rhombohedral LiPt2Cu2 in R-3m by r2SCAN → volume 13.3 Å³/atom
Ba4LuYGa2O10 in P-1 by r2SCAN → volume 16.3 Å³/atom
orthorhombic CsNd2Br7 in Cmc2_1 by r2SCAN → volume 37.4 Å³/atom
Sc3TaS7 in R-3 by r2SCAN → volume 21.6 Å³/atom
tetragonal ordered Zr0.2Ti0.8C in I4/m by r2SCAN → volume 10.8 Å³/atom
monoclinic CuCoSe2S2 in P2_1/c by r2SCAN → volume 16.4 Å³/atom
Hf3V4O16 in I-42d by r²SCAN+U → volume 12.4 Å³/atom
rhombohedral LaNiO3 in R-3c by PBEsol → volume 10.9 Å³/atom; vs experiment: volume = 11.25 Å³/atom (diffraction)
tetragonal MgMn4S5 in I4/mmm by r2SCAN → volume 17.3 Å³/atom
orthorhombic Tm2TeS2 in Immm by r²SCAN+rVV10 → volume 28.3 Å³/atom
tetragonal Cs2LiCu5Se6 in P-4m2 by r2SCAN → volume 23.1 Å³/atom
RbTlCu2O2 in P-4m2 by r²SCAN+U → volume 20.4 Å³/atom
TbRe4Ge2 in Cmmm by r2SCAN → volume 17.3 Å³/atom
Cs3CuO3 in P21/c by r²SCAN+U → volume 22.7 Å³/atom
orthorhombic Rb4Au3Br in Cmcm by r2SCAN → volume 37.9 Å³/atom
orthorhombic Nb4Sn in Cmmm by r2SCAN → volume 18.8 Å³/atom